Compound	Space group	Case	Method	Result	expt.
Be4CsP3	P4/mmm	-	HSE06	computed direct gap Eg,dir 1.524 eV	-
BiHMgSr	P4/nmm	-	HSE06	computed direct gap Eg,dir 1.453 eV; hole effective mass (harmonic mean over directions) 0.256 mₑ; G_Hill 24.30 GPa; E_VRH 59.11 GPa; elastic stiffness c11 82.95 GPa; elastic stiffness c12 14.20 GPa	-
AgF6KSn	P312	-	rSCAN	computed direct gap Eg,dir 2.886 eV	-
AlN3ScY	P3m1	-	N12	computed direct gap Eg,dir 1.384 eV	-
AlGa5Sb6	P31m	-	HSEsol	computed direct gap Eg,dir 0.667 eV	-
Hf2PtS6	P-3m1	+1% uniaxial strain along [11-20]	TASK	computed direct gap Eg,dir 2.003 eV	-
AgCuHgS4Sn	I-4	-	mBJ	computed direct gap Eg,dir 0.383 eV	-
Ba2O6TaTl	Fm-3m	+0.8% uniaxial strain along [001]	HSE06	computed direct gap Eg,dir 4.264 eV; ΔE vs. the undeformed cell 0.488 meV atom⁻¹; applied uniaxial stress (σ > 0 for tension) 1.305 GPa	-
Ba5Te3SSe	Cm	+1.8% shear strain between [001] and [010]	HSE06	computed direct gap Eg,dir 2.715 eV; ΔE vs. the undeformed cell 1.044 meV atom⁻¹; shear stress 0.465 GPa	-
In2O6ScY	P1	on the lattice of La2YScO6	PBEsol	computed direct gap Eg,dir 1.716 eV	-
wurtzite zinc(II) selenide	-	+3% uniaxial strain along [1-100], other dimensions held	HSE06	computed direct gap Eg,dir 2.305 eV	unstrained ZnSe (wurtzite, P63mc): band gap = 2.8 eV
Ag2GeTe4Zn	I-4	-	HSE06	computed direct gap Eg,dir 0.875 eV	-
Al2GaN3	P-3m1	at 2 GPa	MS2	computed direct gap Eg,dir 4.542 eV	Al2GaN3 (alloy, P63mc): band gap = 4.87 eV (film, optical transmittance and reflectance)
Al6NP5	P3m1	-	r²SCAN-L	computed direct gap Eg,dir 0.926 eV	-
CaHfNa2Te4	P2/m	-0.8% biaxial strain in the (001) plane	rev-vdW-DF2	computed direct gap Eg,dir 0.147 eV	-
MgHgS2	R-3m	at 6 GPa	HSE06	computed direct gap Eg,dir 2.699 eV	-
AlIn5N6	R3	-	HSE06	computed direct gap Eg,dir 1.290 eV	-
lithium fluorosulfate	C2/m	-	MS-B86bl	computed direct gap Eg,dir 6.938 eV	-
Ce2N2Te	P-3m1	-	r²SCAN+D3(BJ)-ATM+SOC	computed direct gap Eg,dir 0.443 eV	-
Al3As2InP2	Cm	-	HSE06	computed direct gap Eg,dir 2.492 eV	-
AuC2K	P42/mmc	-2.4% biaxial strain in the (001) plane	EV93	computed direct gap Eg,dir 2.164 eV	-
AgCuCdSiTe4	I-4	-	LDA	computed direct gap Eg,dir 0.272 eV	-
Al2N7Sc5	R-3m	+1.5% biaxial strain in the (0001) plane	HSE06	computed direct gap Eg,dir 2.564 eV	-
Al5As4Sb	I-4	-	HSE06	computed direct gap Eg,dir 2.400 eV	-